Simulation summary

Calculations on MnFe<sub>3</sub>Al<sub>4</sub> (P4/mmm) (double counting: fixed, bands: r2scan, kelvin: 600) with r²SCAN+DMFT at 600 K with a fixed double counting, paramagnetic, with an assumed rate for phonons yield a paramagnet's resistivity at 600 K by DMFT of 51 μΩ cm and a paramagnet's Seebeck coefficient at 600 K by DMFT of 5 μV/K.
With DFT (r2SCAN), we obtain for CsGdSiS<sub>4</sub> (P2<sub>1</sub>2<sub>1</sub>2<sub>1</sub>) a volume of 27.6 Å³ per atom. When CsGdSiS4 (P212121) is measured, the volume is 27.00 Å³/atom (diffraction).
Calculations on YNi<sub>5</sub>B<sub>2</sub> (Immm) with DFT (r2SCAN) yield a share of the positive part of the expansion at 300 K that modes with a negative Grüneisen parameter cancel, by r2SCAN of 0.00 % and a mean linear thermal expansion at 300 K in the full quasi-harmonic approximation by r2SCAN of 10.7 10⁻⁶/K.
With DFT (r2SCAN), we obtain for PdAg (Pm-3m) an energy of formation of -0.03 eV per atom.
With DFT (r2SCAN), we obtain for Y<sub>3</sub>HfN<sub>4</sub> (Cmmm) an energy of formation of -1.97 eV per atom.
With DFT (r2SCAN), we obtain for Sc<sub>3</sub>Ni<sub>4</sub>Ge<sub>2</sub>Si<sub>2</sub> (Immm) a net moment of 0.00 μB per atom.
Calculations on NaInSe<sub>2</sub> (R-3m) with derived from AMSET without the carriers' screening of phonons (r²SCAN's bands fitted to HSE06's, with spin-orbit coupling), and from the phonons' Boltzmann equation (r²SCAN+rVV10) yield a peak figure of merit with electrons at 600 K for the lattice scaled from 300 K of 0.36.
With DFT (r2SCAN), we obtain for LuNiAl<sub>2</sub> (Cmcm) an energy of formation of -0.68 eV per atom.
With DFT (r2SCAN), we obtain for CuCo<sub>4</sub>GaSe<sub>8</sub> (F-43m) a net moment of 0.00 μB per atom.
Calculations on lithium nickel silicate (Pmn2<sub>1</sub>) with r²SCAN+U, with HSE06's ε∞ yield a highest vibration at Γ, with the longitudinal shift of 1013 cm⁻¹.
With r²SCAN+rVV10, at 300 K with vibrations, we obtain for Al<sub>2</sub>GeTe (I-42d) a volume at 300 K with vibrations by r2SCAN of 26.70 Å³ per atom.
With hybrid DFT (HSE06), we obtain for tetragonal LaVO4 (I41/amd) an electronic permittivity of 3.68, a lowest optical vibration at Γ of 98 cm⁻¹ and a highest vibration at Γ, with the longitudinal shift of 966 cm⁻¹.
With r²SCAN+rVV10, we obtain for ScMgIn (P-62m) an energy of formation of -0.37 eV per atom.
With DFT (r2SCAN), we obtain for Sc4HfN4 (I4/m) a net moment of 0.00 μB per atom.
With r²SCAN, from the Fermi surface, we obtain for LaNb<sub>2</sub>O<sub>6</sub> (C2/m) a mean plasma frequency of 2.19 eV.
With DFT (r2SCAN), we obtain for magnesium telluride (F-43m) a lattice thermal conductivity in its best direction at 300 K by the Boltzmann equation in r2SCAN of 18.13 W/(m K).